Calculated properties

At the DFT (r2SCAN) level, Al₃Ga₃P₂As₃Sb (space group Cm, no. 8) shows a mh* (harmonic average over directions) of 0.257 mₑ and an energy relative to the composition-weighted average of Ga₆P₂As₃Sb and Al₆P₂As₃Sb in their Cm forms of -2.229 meV per atom. At the DFT (PBE) level, the (112̄0) facet of Sn₂GeSTe₂ (space group P3m1, no. 156) (4.2 Å film) (remark: doubtful: it includes the strain energy of another functional's geometry) shows a surface energy σ of 0.12 J/m2. At the DFT (PBE) level, a Cl dopant on an O site in ruthenium(IV) oxide (RuO₂) (space group P4₂/mnm, no. 136) (1 in 16) shows a density of electronic states g(E) within roughly 0.4 eV on either side of the Fermi level of 0.617 states/eV per atom. In experiments on Fe2As (Cu2Sb type, P4/nmm), the ordered moment is 1.28 μB (for Fe, site M(I)). According to revPBE, diiron arsenide (Fe₂As) (space group P6̄2m, no. 189) has a density of electronic states g(E) within roughly 0.4 eV on either side of the Fermi level of 0.994 states/eV per atom, a spin polarisation in the vicinity of the Fermi level of -63.00 % and a highest spin magnetic moment among all atomic sites of 2.320 μ_B. At the DFT (PBEsol) level, the hafnium niobium titanium oxide HfNb₂TiO₈ (space group Pmmm, no. 47) shows a lattice parameter a of 3.025 angstrom, a lattice parameter b of 6.768 angstrom, a lattice parameter c of 6.774 angstrom, a calculated density of 6.467 g/cm^3, an average nearest-neighbor distance of 2.007 angstrom and an average distance d_avg from Nb to the 6 nearest atoms of 2.032 angstrom. In experiments on SnS2 (P-3m1), the band gap is 2.27 eV (monolayer). At the rev-vdW-DF2 level, an isolated sheet of 2H-tin disulfide (space group P3̄m1, no. 164) (1 layer) shows a calculated bandgap energy of 1.51 eV. At the revPBE+D3 level, a Cl dopant on an O site in tin monoxide (SnO) (space group Pmn2₁, no. 31) (1 in 16) (remark: doubtful: the moment doesn't fit the electron count, so bands are partly filled on this k-mesh) shows a total spin moment ms of the cell of 0.556 μ_B and a highest spin magnetic moment among all atomic sites of 0.183 μ_B. At the DFT (r2SCAN) level, an isolated sheet of 1T-SnSSe (4 layers) shows an electron effective mass m* of 0.36 mₑ. Experimentally, GeFe2O4 (Fd-3m) has an ordered moment of 3 μB (for Fe, give or take 0.1, in a non-coplanar order with six propagation vectors, by neutron diffraction, on a single crystal). According to vdW-DF2, GeFe₂O₄ (space group I4₁/amd, no. 141) has a density of electronic states g(E) within roughly 0.4 eV on either side of the Fermi level of 0.446 states/eV per atom, a spin polarisation in the vicinity of the Fermi level of -99.62 % and a highest spin magnetic moment among all atomic sites of 3.528 μ_B. At the hybrid DFT (HSE06) level, an isolated sheet of Zr₂N₂ClBr (space group R3m, no. 160) (1 layer) (remark: doubtful) shows an ionisation energy of 7.29 eV. According to DFT (PBEsol), the (010) surface of Fe3CoPdNi (space group Amm2) (5.3 Å film) has a density of electronic states g(E) within roughly 0.2 eV on either side of the Fermi level of 1.044 states/eV per atom, a spin polarisation in the vicinity of the Fermi level of -61.20 % and a highest spin magnetic moment among all atomic sites of 3.024 μ_B. According to HSEsol, the indium gallium aluminum nitride InGa₃Al₂N₆ (space group P3m1, no. 156) has a calculated widest band gap in the vicinity of the Fermi level of 1.976 eV and a calculated ε(lowest unoccupied) − ε(highest occupied) of 1.976 eV.